Crystal; Space group; System; measured; Theory; Result
tetragonal InAlP2; #115; point defect Ge_Al, on 1 of 8 sublattice sites; Al0.5In0.5P (alloy, F-43m): smallest direct gap = 2.69 eV (film, 5 K); DFT-HSE06; "computed largest gap near EF 1.256 eV; computed energy gap between occupied and unoccupied states 0.000 eV"
rhombohedral SnGeSSe; #160; neutral point defect V_Sn, 28-atom supercell; -; DFT (LDA); computed largest gap near EF 0.461 eV
rhombohedral SnGeSeTe; #160; neutral point defect Ge_Te, 28-atom supercell; -; DFT-PBE; "computed largest gap near EF 0.260 eV; computed energy gap between occupied and unoccupied states 0.000 eV"
MgInAlO4; R3m; -; -; mBJ; "computed largest gap near EF 4.378 eV; computed energy gap between occupied and unoccupied states 4.378 eV"